Measurements on SiC (R3m) find a volume of 10.36 Å³/atom (diffraction). When SiC (silicon carbide) (No. 187) is calculated with non-SCC DFTB (tight binding), the volume is 12 Å³ per atom.
As measured, Rb2KScF6 (I4/m) has a volume of 18.27 Å³/atom (240 K, diffraction). When Rb2KScF6 (I4/m) is calculated with SevenNet-l3i5 (machine-learned potential), the volume is 19 Å³ per atom.
When ordered Mo0.5W0.5O3 (No. 38) ((001) biaxial strain, ε = -1.6%) is calculated with PET-OMat-S (machine-learned potential), the volume is 14 Å³ per atom.
When HfZrNbN3 (No. 44) ((100) biaxial strain, ε = +0.75%) is calculated with SevenNet-0 (machine-learned potential), the volume is 12 Å³ per atom.
Measurements on NbSnS2 (P63/mmc) at ambient pressure find a volume of 20.78 Å³/atom (diffraction). When NbSnS2 (No. 194) (under 1.5 GPa) is calculated with PET-OMAD-S (machine-learned potential), the volume is 20 Å³ per atom.
We ran optB88-vdW on SnCdTe2 (No. 160) and found that its volume is 38 Å³ per atom.
Experiment gives MgAg (Pm-3m) a volume of 18.16 Å³/atom (diffraction). We ran PBE on B2 MgAg (Pm-3m) and found that its volume is 19 Å³ per atom.
When ZnSnPAs (No. 24) ((001) biaxial strain, ε = +1%) is calculated with PBE, the volume is 25 Å³ per atom.
We ran vdW-DF-cx on B4AsPN2 (No. 111) and found that its volume is 9 Å³ per atom.
We ran EAM (force field) on Fe7Co5Ni2 (No. 10) ((001) biaxial strain, ε = +2%) and found that its volume is 12 Å³ per atom.
When Bi2TiWO8 (No. 5) is calculated with PET-OMat-S+D3(BJ) (machine-learned potential), the volume is 13 Å³ per atom.
When Si2GeO6 (No. 5) (+0.5% axial strain in the [010] direction) is calculated with SevenNet-0 (machine-learned potential), the volume is 14 Å³ per atom.
We ran rev-vdW-DF2 on WMoS3Se (P3m1) and found that its volume is 19 Å³ per atom.
We ran PET-OMat-S (machine-learned potential) on Ga3AlN4 (P3m1) (-0.5% biaxial strain in the (0001) plane) and found that its volume is 11 Å³ per atom.
We ran r²SCAN on HfPtGe2 (No. 31) and found that its volume is 18 Å³ per atom.
Experimentally, unstrained Te (P3121) has a volume of 33.94 Å³/atom (diffraction). When trigonal tellurium (-2% axial strain in the [1-100] direction) is calculated with MACE-MPA-0+D3(BJ) (machine-learned potential) (remark: doubtful: it relaxed to a cell whose proportions differ from the given one's by over 8%), the volume is 31 Å³ per atom.
We ran LDA on AuGaBr4 (No. 12) and found that its volume is 25 Å³ per atom.
When Al4P2AsSb (No. 25) (under 1.5 GPa) is calculated with LDA, the volume is 22 Å³ per atom.
We ran PBE on K2Li3GaO4 (No. 14) ((001) biaxial strain, ε = -1.6%) and found that its volume is 13 Å³ per atom.
Experiment gives NbN (P-6m2) a volume of 10.44 Å³/atom (diffraction). We ran r²SCAN on WC-type niobium nitride (No. 187) and found that its volume is 11 Å³ per atom.
We ran GFN1-xTB (tight binding) on Ir2CoNi5Si8 (Pm) (at 3 GPa) (remark: doubtful: it relaxed to a cell whose proportions differ from the given one's by over 8%) and found that its volume is 14 Å³ per atom.
Measurements on Zr (Im-3m) find a volume of 23.72 Å³/atom (diffraction). When omega-Zr (P6/mmm) is calculated with SCAN, the volume is 23 Å³ per atom.
When Mg2TiGeO6 (R3) (+1.5% biaxial strain in the (0001) plane) is calculated with rigid-ion Morse (force field), the volume is 10 Å³ per atom.
As measured, PbTiO3 (I4/m) has a volume of 14.65 Å³/atom (293 K, diffraction). We ran MACE-MPA-0 (machine-learned potential) on PX-phase PTO and found that its volume is 15 Å³ per atom.